Calculated properties

With DFT (r2SCAN), we obtain for TiVRe₁₀N₆ [No. 160] a formation energy from the elements of -0.41 eV atom⁻¹.
With r2SCAN+rVV10, we obtain for AgBSe2 [I-42d] a formation energy from the elements of -0.13 eV atom⁻¹.
Calculations on PdIn [P213] with DFT (r2SCAN) yield a formation energy from the elements of -0.57 eV atom⁻¹. Experiment gives PdIn (Pm-3m) a formation enthalpy of -122.8 kJ/mol (powder, 320 K, liquid-tin solution calorimetry).
With DFT (r2SCAN), we obtain for CuZn₁₉SnGe₁₉N₄₀ [No. 1] a formation energy from the elements of -0.29 eV atom⁻¹.
Calculations on La₄GeN₂ [No. 63] with DFT (r2SCAN) yield a formation energy from the elements of -1.15 eV atom⁻¹.
Calculations on Mo11TcGe12Si12 [Amm2] with DFT (r2SCAN) yield a formation energy from the elements of -0.25 eV atom⁻¹.
Calculations on Ba5LaZn2Ta4O18 [P3] with DFT (r2SCAN) yield a formation energy from the elements of -3.08 eV atom⁻¹.
With DFT (r2SCAN), we obtain for ScTi5N4 [Pmmm] a formation energy from the elements of -1.69 eV atom⁻¹.
Calculations on Li₃Mg₂₂TiGe₁₃ [No. 146] with DFT (r2SCAN) yield a formation energy from the elements of -0.35 eV atom⁻¹.
With DFT (LDA), we obtain for CuAuAl [No. 107] a formation energy from the elements of -0.33 eV atom⁻¹.
With DFT (r2SCAN), we obtain for Y₁₇Zr₂₀N₄₀ [No. 160] a formation energy from the elements of -1.90 eV atom⁻¹.
With DFT (r2SCAN), we obtain for BaPbHf₂O₆ [No. 225] a formation energy from the elements of -3.21 eV atom⁻¹.
Calculations on BaSi2O5 [C2/c] with DFT (r2SCAN) yield a formation energy from the elements of -3.17 eV atom⁻¹. Experimentally, BaSi2O5 (Pnma) has a formation enthalpy of -585.5 kcal/mol (298 K).
Calculations on Pt₃InSn₅ [No. 12] with DFT (r2SCAN) yield a formation energy from the elements of -0.46 eV atom⁻¹.
With DFT (r2SCAN), we obtain for Ca₂SiS₄ [No. 227] a formation energy from the elements of -1.58 eV atom⁻¹.
Calculations on Ag₁₅AuGa₈B₈O₃₂ [No. 82] with r2SCANh yield a formation energy from the elements of -1.48 eV atom⁻¹.
Calculations on YSc2Cu6Al3 [C2/m] with DFT (r2SCAN) yield a formation energy from the elements of -0.40 eV atom⁻¹.
With hybrid DFT (HSE06), we obtain for Ta₁₂MoO₃₃ [No. 5] a formation energy from the elements of -2.87 eV atom⁻¹.
Calculations on AuGe₇V₁₆O₄₈ [No. 2] with r2SCAN+U yield a formation energy from the elements of -2.16 eV atom⁻¹.
Calculations on Cs₂Pb₂O₃ [No. 88] with hybrid DFT (HSE06) yield a formation energy from the elements of -1.15 eV atom⁻¹.
With DFT (r2SCAN), we obtain for Cu2Nb4O11 [C2/c] a formation energy from the elements of -2.43 eV atom⁻¹.
Calculations on Ba₂AsSe [No. 141] with DFT (r2SCAN) yield a formation energy from the elements of -1.70 eV atom⁻¹.
Calculations on MoTeO6 [P21] with r2SCAN+U yield a formation energy from the elements of -1.46 eV atom⁻¹.
Calculations on TlTeO₄ [No. 166] with r2SCAN+rVV10 yield a formation energy from the elements of -0.95 eV atom⁻¹.